First-principles data

Q: What does r2SCAN meta-GGA give for the (100) surface of Mn3Zn2Ga2 [C2/m] (13.4 Å film)?
A: The work function is 4.2 eV.

Task: estimate the rVV10 result for a sheet of Ag2RhBr6 [P-31m] (2 layers).
Answer: work function 6.3 eV

Q: What does r2SCAN meta-GGA give for a (001) film of Mg4In5Ga (about 14 Å thick (on the ordered crystal's own axes), with Pb for the outermost In)?
A: The work function is 3.9 eV.

Task: estimate the r2SCAN meta-GGA result for the (10-10) surface plane of TaFeGe [P-62m] (5.4 Å slab) (remark: doubtful).
Answer: work function 4.1 eV

Task: estimate the HSE06+D3(BJ) result for a freestanding sheet of tantalum diselenide [P-6m2] (2 ML).
Answer: work function 5.6 eV
Experimentally, TaSe2 (P63/mmc) has a work function of 5.5 eV (film, 4 layers, in-situ ultraviolet photoemission).

Task: estimate the DFT (PBEsol) result for the (10-10) surface plane of ordered W0.5Mo0.5Ru3 [P-3m1] (9.4 Å slab).
Answer: work function 4.5 eV

Q: What does DFT (PBEsol) give for the (10-10) surface plane of Sc3O [R-3c] (8.1 Å slab)?
A: The work function is 3.1 eV.

Q: What does DFT-LDA give for a sheet of NbMo2Se4Te2 (remark: doubtful: the cell's symmetry or starting geometry may have kept it from a lower structure)?
A: The work function is 5.4 eV.

Q: What does TASK give for a freestanding sheet of In2SSeTe [Cm] (3 ML) (remark: doubtful)?
A: The work function is 5.0 eV.

Task: estimate the HSE06 hybrid DFT result for the (100) surface of PtTe5 [P2/m] (15.3 Å film).
Answer: work function 5.1 eV

Q: What does DFT (PBEsol) give for the (100) surface plane of sodium copper trifluoride [Pnma] (5.6 Å slab)?
A: The work function is 6.1 eV.

Q: What does optPBE-vdW give for the (100) surface plane of Y2IrNi [P21/m] (10.4 Å slab)?
A: The work function is 3.0 eV.

Q: What does DFT (PBEsol) give for the (001) surface of SrMgGe [Pnma] (16.9 Å film)?
A: The work function is 2.3 eV.

Task: estimate the HSE06 hybrid DFT result for the (110) surface plane of MgIrCoAl [F-43m] (16.8 Å slab) (remark: doubtful).
Answer: work function 4.2 eV

Q: What does r2SCAN meta-GGA give for the (101) surface plane of MgTaN2 [I41/amd] (7.7 Å slab) (remark: doubtful)?
A: The work function is 2.5 eV.

Task: estimate the r2SCAN+D3(BJ) result for the (010) surface plane of Y6Au5Sn [Cmmm] (22.8 Å slab).
Answer: work function 3.4 eV